Simulation summary

Crystal & Space group & System & Functional & Remark & Result & experimental value \\
\hline
PtCoFe & P3m1 & - & EAM (force field) & - & lowest optical phonon at the zone centre (negative if imaginary) 75.55 cm⁻¹ & - \\
Ti$_2$PbSrO$_6$ & P4/mmm & -3% biaxial strain in the (001) plane & r²SCAN+rVV10 & doubtful & mean electron mass 0.65 m_e & - \\
W$_2$Se$_3$Te & Imm2 & -0.5% biaxial strain in the (010) plane & PBE+D3(BJ) & - & lattice constant a 3.319 Å; lattice constant b 26.28 Å; lattice constant c 5.739 Å; density 9.717 g/cm³; mean distance to the nearest neighbour 2.565 Å; shortest distance from Se to its first shell of neighbours 2.528 Å & - \\
Mn$_2$CsP$_2$ & I4/mmm & - & GGA-PBEsol & doubtful: it includes the strain energy of another functional's geometry & energy of formation -0.50 eV/atom & - \\
Ni$_3$Pd$_3$Ti$_2$ & P6$_3$/mmc & - & GGA-PBE & - & volume 13.5 Å³/atom & - \\
CuBrCl & Imm2 & - & DFT-LDA & doubtful & energy of formation -0.55 eV/atom & - \\
TiZrBa$_2$O$_6$ & Amm2 & +2% biaxial strain in the (100) plane & GGA-PBE & without LO-TO splitting & top optical phonon 701 cm-1 & - \\
GeSi$_2$N$_4$ & Pm & -2.4% biaxial strain in the (100) plane & r²SCAN+rVV10 & - & calculated band gap 4.56 eV & - \\
EuGe2-type barium disilicide & - & -3% biaxial strain in the (0001) plane & PET-MAD-S 1.6 (machine-learned potential) & - & energy relative to the unstrained cell 15.65 meV/atom; mean in-plane stress, positive in tension -3.675 GPa & - \\
niobium nitride (NbN) & Fm-3m & - & SCAN & - & density of states within about 0.2 eV of the Fermi level 0.452 states/eV per atom; mean Fermi velocity 8.702 10⁵ m/s & - \\
BeCd2Te3 & P3m1 & - & PET-OMat-S (machine-learned potential) & - & elastic constant C44 14.87 GPa; Poisson's ratio (Hill average) 0.320; longitudinal speed of sound in a polycrystal 3.336 km/s; transverse speed of sound in a polycrystal 1.718 km/s; elastic Debye temperature 181.1 K & - \\
1T-titanium diselenide & - & -1% biaxial strain in the (0001) plane & DFT-LDA & without LO-TO splitting & top optical phonon 313 cm-1 & - \\
TaPI & P-6m2 & +4.5% shear strain between [11-20] and [1-100] & optB88-vdW & - & density of states within about 0.4 eV of the Fermi level 0.574 states/eV per atom & - \\
ZrSnO$_3$ & R3m & -0.5% biaxial strain in the (0001) plane & HSE & - & calculated smallest direct gap 3.693 eV & - \\
PbSn$_6$Si$_3$ & Cm & -3% uniaxial strain along [100] & GGA-PBEsol & - & volume 29.8 Å³/atom & - \\
CdZn$_4$MgO$_6$ & P3m1 & +1.6% biaxial strain in the (0001) plane & r²SCAN & doubtful: it includes the strain energy of another functional's geometry & energy relative to the unstrained cell 9.483 meV/atom & - \\
PbSiCSn & R3m & - & r²SCAN+rVV10 & - & density of states within about 0.2 eV of the Fermi level 0.338 states/eV per atom; mean Fermi velocity 8.545 10⁵ m/s & - \\
Ti$_3$PbBa$_2$O$_9$ & P4/mmm & - & GGA-PBEsol & - & calculated band gap 1.87 eV & - \\
Mo$_2$HfZrSi$_4$ & Pmm2 & - & optB88-vdW & - & density of states within about 0.2 eV of the Fermi level 0.712 states/eV per atom & - \\
1T-vanadium(II) chloride & P-3m1 & - & r²SCAN & not the ground state & net moment 1.00 μB/atom & - \\
Zr$_2$InNaO$_6$ & P4/mmm & - & revPBE & doubtful & density of states within about 0.2 eV of the Fermi level 0.061 states/eV per atom & - \\
NiPdCo & P3m1 & - & PW91 & doubtful: it includes the strain energy of another functional's geometry & energy of formation 0.07 eV/atom & - \\
TiSiC$_2$ & P6$_3$mc & +1.5% biaxial strain in the (0001) plane & GGA-PBE & - & mean electron mass 0.40 m_e & - \\
AlBAs$_2$ & P-3m1 & - & TPSS & - & density of states within about 0.2 eV of the Fermi level 0.316 states/eV per atom & - \\
P & Cmce & +2.4% biaxial strain in the (010) plane & PBE+D3(BJ) & - & volume 18.4 Å³/atom & unstrained P (Cmce): volume 19.03 Å³/atom (293 K, diffraction) \\
alpha-GaPO4 & P3121 & at 8 GPa & DFT-LDA & - & lattice constant a 4.539 Å; lattice constant c 10.71 Å; density 4.293 g/cm³; mean distance to the nearest neighbour 1.574 Å; shortest distance from O to its first shell of neighbours 1.530 Å; longest distance from O to its first shell of neighbours 1.532 Å & GaPO4 (trigonal, P3121) at ambient pressure: density 3.567 g/cm³; GaPO4 (α-quartz structure, P3121) at ambient pressure: a = 4.874, c = 11.033 Å (173 K, diffraction) \\
Ga$_3$PAs$_2$ & P3m1 & - & r²SCAN+D3(BJ) & - & mean electron mass 0.07 m_e & - \\
FeAuBaAs$_2$ & F222 & - & GGA-PBE & - & net moment 0.00 μB/atom & - \\
GaSc$_4$Y$_3$N$_8$ & Pmmm & -2% uniaxial strain along [100] & r²SCAN & - & energy relative to the unstrained cell 5.447 meV/atom; uniaxial stress, positive in tension -7.046 GPa & - \\
NbW3S8 & Pmm2 & +2.4% uniaxial strain along [001], other dimensions held & GFN1-xTB (tight binding) & - & density of states within about 0.4 eV of the Fermi level 0.312 states/eV per atom; energy relative to the unstrained cell 5.198 meV/atom; uniaxial stress, positive in tension 3.877 GPa & - \\
Mo$_2$Se$_3$Te & Imm2 & +1.5% biaxial strain in the (010) plane & DFT-LDA & - & mean electron mass 0.69 m_e & - \\
LaMnZn2 & P4/mmm & -0.75% biaxial strain in the (001) plane & GGA-PBEsol & - & net moment 0.82 μB/atom & - \\